Compound  Space group  System  Theory  Remark  Result  experiment
hexagonal magnesium boron nitride  -  -  r²SCAN0  -  calculated energy gap 3.56 eV  -
BaZn(BO3)F  P-6  -  r2SCAN  -  electron–phonon contribution to dE_g/dT near 300 K (r2SCAN phonons, no thermal expansion) -1.332 meV/K  -
Ga$_{2}$GeSe  I-42d  -  an optimally tuned hybrid (PBE-based, with a spin-orbit correction)  -  calculated lowest direct band gap minus fundamental band gap from the optimally tuned hybrid 0.00 eV  -
BaErAgSe$_{3}$  Cmcm  -  HSE06  4f levels left out  calculated min. direct gap 2.36 eV  -
SrMgSn(1 0 0) surface  Pnma  slab: large  BEEF-vdW, on RPBE's structures  -  BEEF-vdW hydrogen adsorption energy E$_{ads}$ -0.23 eV  -
Ga$_{5}$As$_{3}$Te$_{3}$  Cm  -  the study of doping limits (r²SCAN, against HSE06's band edges)  -  lowest Fermi level attainable by p-type doping, referenced to the VBM 0.45 eV; depth of the n-type pinning level below the bottom of the conduction band -0.14 eV; doping limit (lesser of n-type and p-type) -0.14 eV  -
MgAs$_{2}$O$_{6}$(10-12) surface  P-31m  -  band alignment in G0W0 (on r²SCAN's bands)  -  E$_{vac}$ − E$_{VBM}$ at the G0W0 level 9.93 eV; electron affinity χ at the G_0W_0 level 3.68 eV  -
FeZrCl$_{6}$  P-31c  -  r²SCAN+rVV10  -  crystallographic density D$_{x}$ 3.05 g cm⁻³; E$_{hull}$ (compound itself excluded from the hull) -10 meV per atom; cohesive energy per atom 4.14 eV atom⁻¹  -
BiGeTe$_{3}$  R-3  -  r²SCAN+rVV10  -  crystallographic density D$_{x}$ 6.48 g cm⁻³; E$_{hull}$ (compound itself excluded from the hull) -30 meV per atom; cohesive energy per atom 2.99 eV atom⁻¹  -
α-LiFeO2-type lithium indium oxide(0 0 1) surface  -  -  r2SCAN  -  surface energy per unit area 0.95 J m⁻²  -
CrF$_{3}$ (chromium(III) fluoride)  R-3c  -  r²SCAN+rVV10  -  ΔE$_{f}$ -3.13 eV atom⁻¹  formation enthalpy = -1159 kJ/mol (hexagonal, 298 K)
HoMnO$_{3}$ (holmium manganite)  Pnma  -  r²SCAN+U  4f moments left out  maximum atomic magnetic moment μ$_{max}$ 3.34 μB; J$_{s}$ 0.83 T; E(lowest non-FM order) − E(FM) 4 meV per magnetic atom  -
orthorhombic ZnGeN2  Pna21  -  DD-r²SCANH with spin-orbit coupling  -  smallest vertical gap relative to the band gap E$_{g}$, both from DD-r2SCANH 0.00 eV  -
HgCd3S4  P-43m  P on S's site  r²SCAN+rVV10, against HSE06's band edges  -  deepest defect energy level (above the VBM or below the CBM, whichever is closer) 0.65 eV; donor ionization energy ΔE$_{D}$ from the conduction band edge 1.17 eV; acceptor transition level relative to the valence band maximum 0.65 eV; classical capture barrier height in the configuration coordinate diagram 0.47 eV; E$_{peak}$ of the acceptor emission 0.73 eV  -
β-zinc molybdate  -  -  r2SCAN  -  atomic volume 10.9 A^3/atom  ZnMoO4 (P-1): volume = 14.27 Å³/atom (diffraction)
Cr$_{3}$Ir$_{7}$(1 0 0) surface  Amm2  slab: large  r2SCAN  -  E$_{ads}$(H) from r2SCAN -0.723 eV  -